First-principles data

SnPb4Se5S (C2/m); PET-MAD-S 1.6 (machine-learned potential); Debye characteristic temperature from elastic data 173.3 K
Sr4CaS5 (I4/mmm); DFT (PBEsol); Debye characteristic temperature from elastic data 353.6 K
potassium germyl (P2_1/m); DFT (PBEsol); Debye characteristic temperature from elastic data 245.0 K
V2IrC (R3m); DFT (PBEsol); Debye characteristic temperature from elastic data 547.6 K
Y2SeSTe (Imm2); r2SCAN meta-GGA; Debye characteristic temperature from elastic data 246.7 K
MnPd5 (C2/m); PET-OMat-S (machine-learned potential) (remark: not the ground state); Debye characteristic temperature from elastic data 285.8 K
TaRuSi (Pnma); DFT (PBEsol); Debye characteristic temperature from elastic data 423.5 K; vs expt.: TaRuSi (orthorhombic TiFeSi type, Ima2): Debye temperature 296 K (ceramic, calorimetric, low-temperature specific heat)
WCo2Ni (I4/mmm); DFT (PBEsol); Debye characteristic temperature from elastic data 474.3 K
MgCdZn4S6 (Cm); r2SCAN meta-GGA; Debye characteristic temperature from elastic data 327.9 K
K2SnSeTe (P2_1/m); PET-OMAD-S (machine-learned potential); Debye characteristic temperature from elastic data 161.5 K
CaPtAl3 (Fmm2); r2SCAN meta-GGA; Debye characteristic temperature from elastic data 319.7 K
GdCoPbSi2 (Fmm2); PET-OMat-S (machine-learned potential); Debye characteristic temperature from elastic data 238.9 K
NaLiPbGeCl6 (R3); r2SCAN meta-GGA; Debye characteristic temperature from elastic data 144.0 K
InAl2BP4 (Amm2); SevenNet-l3i5 (machine-learned potential); Debye characteristic temperature from elastic data 429.3 K
Cu5Sb (C2/m); DFT (PBEsol); Debye characteristic temperature from elastic data 289.9 K
Ca2SiGeO6 (Fm-3m); rigid-ion Morse (force field); Debye characteristic temperature from elastic data 771.0 K